Simulation summary

We ran HSE06 hybrid DFT on In4CdAl3La4Mg4 (P-43m) and found that its V/N is 25.4 Å3/atom.

We ran optB86b-vdW on Ga2Ag2ScSr (P-3m1) and found that its V/N is 21.8 Å3/atom.

We ran SevenNet-l3i5 (machine-learned potential) on AlFeSe3 (Cmc21) (remark: doubtful: it relaxed to a cell whose proportions differ from the given one's by over 8%) and found that its V/N is 19.7 Å3/atom.

When RuTiBa4O8 (Cmmm) (-0.5% strain applied along the [010] axis) is calculated with DFT (PBEsol), the V/N is 14.9 Å3/atom.

We ran DFT (PBEsol) on Bi2O2Te (I4/mmm) and found that its V/N is 19.9 Å3/atom.

When lanthanum iron oxide (Imma) is calculated with HSE06 hybrid DFT, the V/N is 12.1 Å3/atom. Measurements on LaFeO3 (Pnma) find a volume of 12.10 Å³/atom (50 K, diffraction).

When lead monotelluride (Pm-3m) (1.5 GPa) is calculated with PET-MAD-S 1.6 (machine-learned potential), the V/N is 30.7 Å3/atom. When PbTe (Fm-3m) at ambient pressure is measured, the volume is 29.18 Å³/atom (diffraction).

When InSb2Se4 (C2/m) (C2/m order with 40% unlike pairs) is calculated with r2SCAN+D3(BJ), the V/N is 26.2 Å3/atom.

When Ga4NPAs2 (P-4m2) is calculated with SOGGA11, the V/N is 18.9 Å3/atom.

We ran Stillinger-Weber (force field) on Zn2HgCd2Te5 (R3m) (R3m configuration, 10% heteroatomic pairs) and found that its V/N is 31.5 Å3/atom.

We ran r2SCAN+D3(BJ) on Co2S (Cmcm) (8 GPa) and found that its V/N is 12.3 Å3/atom.

When PdPtB (P2/m) (+0.75% biaxial strain in the (001) plane) is calculated with PET-OMat-S (machine-learned potential), the V/N is 13.2 Å3/atom.

We ran PET-OMat-S (machine-learned potential) on RbKNaP (P63mc) and found that its V/N is 33.6 Å3/atom.

We ran DFT (PBEsol) on Gd2BaSe3 (C2/m) ((100) biaxial strain, ε = -0.8%) and found that its V/N is 26.6 Å3/atom.

We ran r2SCAN meta-GGA on AlZnRhIr (F-43m) and found that its V/N is 13.3 Å3/atom.

When YLaNa2Te4 (P2/m) is calculated with HSE06 hybrid DFT, the V/N is 33.2 Å3/atom.